Calculated properties

With HSE06, we obtain for Cr2O [Pbcn] an average volume per atom of 9 Å^3/atom.
With HSE06, we obtain for NaBaTiBiO6 [F-43m] (-0.5% biaxial strain in the (001) plane) an average volume per atom of 13 Å^3/atom.
With MACE-MPA-0 (machine-learned potential), we obtain for SnZn4O5 [Immm] an average volume per atom of 11 Å^3/atom.
Calculations on AgInSb [I4mm] with MACE-MPA-0 (machine-learned potential) yield an average volume per atom of 24 Å^3/atom.
Calculations on γ-InSe [R3m] with rev-vdW-DF2 yield an average volume per atom of 30 Å^3/atom.
With PBEsol, we obtain for Nb5Si3 (pentaniobium trisilicide) [I4/mcm] (+3% strain applied along the [100] axis) an average volume per atom of 16 Å^3/atom. Experimentally, unstrained Nb5Si3 (I4/mcm) has a volume of 16.03 Å³/atom (diffraction).
Calculations on cubic strontium titanate (under biaxial strain of -1.2% in the (111) plane) with rigid-ion Morse (force field) yield an average volume per atom of 12 Å^3/atom. Experiment gives unstrained SrTiO3 (Pm-3m) a volume of 11.91 Å³/atom (diffraction).
Calculations on Ta2Se [P4/nmm] with rVV10 yield an average volume per atom of 20 Å^3/atom. When it is measured, the volume is 18.67 Å³/atom (diffraction).
With MACE-MPA-0 (machine-learned potential), we obtain for In4AlSb2As3 [R3m] an average volume per atom of 31 Å^3/atom.
With r²SCAN+rVV10, we obtain for Zr2VCo2Cu [C2/m] an average volume per atom of 14 Å^3/atom.
Calculations on TiVIr6 [P-6m2] (at 5 GPa) with r2SCAN yield an average volume per atom of 14 Å^3/atom.
With HSE06, we obtain for SrPd2CdAl [I-4m2] an average volume per atom of 22 Å^3/atom.
Calculations on Ba3BiAs4 [Immm] (+1.5% strain applied along the [001] axis) with optB88-vdW yield an average volume per atom of 35 Å^3/atom.
Calculations on C4H12Br4CuN2 [C2/c] (at p = 6 GPa) with rVV10 yield an average volume per atom of 10 Å^3/atom.
With r2SCAN, we obtain for La4Pd3Rh [Cm] (ordered Cc structure) an average volume per atom of 25 Å^3/atom.
With Stillinger-Weber (force field), we obtain for HgZn3S3Se [P3m1] an average volume per atom of 22 Å^3/atom.
With PBEsol, we obtain for β-diniobium carbide (-3% strain applied along the [11-20] axis) an average volume per atom of 14 Å^3/atom.
With MACE-MPA-0 (machine-learned potential), we obtain for WTeO6 [Cmmm] an average volume per atom of 15 Å^3/atom.
With HSE06, we obtain for MgZn5Se2Te4 [P3m1] (+2.25% strain applied along the [1-100] axis) an average volume per atom of 28 Å^3/atom.
Calculations on CsRbSn2O3 [R-3m] with PBEsol yield an average volume per atom of 24 Å^3/atom.
With PET-OMat-S (machine-learned potential), we obtain for MnFe7 [I4/mmm] an average volume per atom of 11 Å^3/atom.
Calculations on TiW2 [P6_3/mmc] with r2SCAN yield an average volume per atom of 17 Å^3/atom.
Calculations on Mg6SnO8 [Fm-3m] (under biaxial strain of -0.75% in the (001) plane) with rigid-ion Morse (force field) yield an average volume per atom of 11 Å^3/atom.
With r2SCAN, we obtain for ZrPtGe [Pnma] (under biaxial strain of +1% in the (001) plane) an average volume per atom of 17 Å^3/atom. Measurements on unstrained ZrPtGe (Pnma) find a volume of 16.91 Å³/atom (295 K, diffraction).
With r2SCAN, we obtain for In4HgSe3 [P2/c] an average volume per atom of 26 Å^3/atom.
Calculations on Ru2Ni [C2/m] with SevenNet-0 (machine-learned potential) yield an average volume per atom of 13 Å^3/atom.
Calculations on ZrTiPd2Si2 [R3m] with HSEsol yield an average volume per atom of 17 Å^3/atom.
With r2SCAN, we obtain for BaCu2Ga2 [P4/nmm] an average volume per atom of 21 Å^3/atom.
With r2SCAN, we obtain for cotunnite-type lead bromide [Pnma] an average volume per atom of 32 Å^3/atom. When it is measured, the volume is 30.32 Å³/atom (diffraction).
Calculations on Ta6W5Nb [Immm] with r²SCAN+rVV10 yield an average volume per atom of 17 Å^3/atom.
Calculations on Mg2Y3 [P4/mmm] (at p = 6 GPa) with PBEsol yield an average volume per atom of 24 Å^3/atom.
Calculations on famatinite (Cu3SbS4) (+0.8% strain applied along the [110] axis) with r2SCAN yield an average volume per atom of 19 Å^3/atom. Experimentally, unstrained Cu3SbS4 (I-42m) has a volume of 19.49 Å³/atom (diffraction).